First-principles data

We ran r2SCAN on Tl-2212 (Tl2Cu2CaBa2O8) (P = 12 GPa) and found that its cell parameter a is 3.740 angstrom, its c is 28.74 angstrom, its density is 8.087 g/cc, its average distance from each atom to its closest neighbor is 2.073 angstrom, its distance from calcium to the closest atom in its first coordination shell is 2.397 angstrom and its distance from Ca to its farthest first-shell neighbor is 2.397 angstrom. Measurements on Tl2Cu2CaBa2O8 (2212 layered perovskite, I4/mmm) at ambient pressure find a = 3.85, c = 29.3 Å (main phase of sample with nominal composition Tl2Ba2Ca2Cu3O10+x, powder X-ray diffraction). Measurements on Tl2Cu2CaBa2O8 (I4/mmm) at ambient pressure find a density of 7.46 g/cm³.

We ran r2SCAN on Nb2Ti2CN (space group P3m1) and found that its cell parameter a is 3.072 angstrom, its c is 9.790 angstrom, its density is 6.382 g/cc and its average distance from each atom to its closest neighbor is 2.139 angstrom.

We ran r2SCAN on AuRhTa (space group I4mm) (biaxially strained by -1.2% in the (001) plane) and found that its cell parameter a is 3.326 angstrom, its c is 8.755 angstrom, its density is 16.48 g/cc, its average distance from each atom to its closest neighbor is 2.701 angstrom, its distance from tantalum to the closest atom in its first coordination shell is 2.655 angstrom and its distance from Ta to its farthest first-shell neighbor is 3.326 angstrom.

When C10H12N2O8S2 (space group P-1) (biaxially strained by +1% in the (001) plane) is calculated with HSE06+D3, the cell parameter a is 6.803 angstrom, the cell length b is 7.110 angstrom, the c is 7.929 angstrom, the density is 1.654 g/cc, the average distance from each atom to its closest neighbor is 1.180 angstrom and the distance from hydrogen to the closest atom in its first coordination shell is 1.038 angstrom.

We ran r2SCAN on PdZrSi (space group Pnma) and found that its cell parameter a is 6.635 angstrom, its cell length b is 3.900 angstrom, its c is 7.612 angstrom, its density is 7.612 g/cc, its average distance from each atom to its closest neighbor is 2.577 angstrom and its distance from silicon to the closest atom in its first coordination shell is 2.485 angstrom. In experiments on it, a = 6.59, b = 3.89, c = 7.57 Å (quoted from experiment, on the paper's own axes).

We ran HSE06 on Mg2HgZnSe3S (space group Cm) and found that its cell parameter a is 8.329 angstrom, its cell length b is 8.349 angstrom, its c is 7.137 angstrom, its density is 4.794 g/cc, its average distance from each atom to its closest neighbor is 2.458 angstrom and its β (conventional cell) is 125.5 °.

We ran HSE06+D3 on C6H4Br2O2Se (space group Pc) and found that its cell parameter a is 4.122 angstrom, its cell length b is 11.36 angstrom, its c is 9.943 angstrom, its density is 2.633 g/cc, its average distance from each atom to its closest neighbor is 1.349 angstrom and its β (conventional cell) is 109.9 °. As measured, it has a = 4.015, b = 11.236 Å (120 K, X-ray diffraction, on the paper's own axes).

We ran r2SCAN on Mn4WNb (space group P-3m1) (biaxially strained by +3% in the (0001) plane) and found that its cell parameter a is 4.869 angstrom, its c is 7.564 angstrom, its density is 10.62 g/cc, its average distance from each atom to its closest neighbor is 2.479 angstrom, its distance from tungsten to the closest atom in its first coordination shell is 2.677 angstrom and its distance from W to its farthest first-shell neighbor is 2.949 angstrom.

When Ag2CuS2 (space group P21/c) (at 16 GPa) is calculated with PBEsol, the cell parameter a is 3.194 angstrom, the cell length b is 7.709 angstrom, the c is 5.808 angstrom, the density is 7.975 g/cc, the average distance from each atom to its closest neighbor is 2.385 angstrom and the distance from copper to the closest atom in its first coordination shell is 2.252 angstrom.

We ran HSE06+D3 on C10H7Br2NO3S (space group P-1) and found that its cell parameter a is 4.832 angstrom, its cell length b is 7.330 angstrom, its c is 18.14 angstrom, its density is 2.042 g/cc and its average distance from each atom to its closest neighbor is 1.268 angstrom. Experimentally, it has a = 4.812, b = 7.383, c = 18.444 Å (single crystal, 293.1 K, single-crystal diffraction, on the paper's own axes).

When Ru6Cu2IrCo6 (space group Cm) (-0.8% uniaxial strain along [001]) is calculated with r2SCAN (remark: not the ground state), the cell parameter a is 4.555 angstrom, the cell length b is 7.904 angstrom, the c is 10.59 angstrom, the density is 11.25 g/cc, the average distance from each atom to its closest neighbor is 2.555 angstrom and the distance from cobalt to the closest atom in its first coordination shell is 2.532 angstrom.

When CuAl2-type dichromium boride (P = 3 GPa) is calculated with r2SCAN, the cell parameter a is 5.093 angstrom, the c is 4.231 angstrom, the density is 6.949 g/cc, the average distance from each atom to its closest neighbor is 2.155 angstrom, the distance from boron to the closest atom in its first coordination shell is 2.116 angstrom and the distance from B to its farthest first-shell neighbor is 2.175 angstrom. In the lab, Cr2B (CuAl2 type, I4/mcm) at ambient pressure shows a = 5.18, c = 4.32 Å and a density of 6.53 g/cm³ (theoretical (X-ray) density).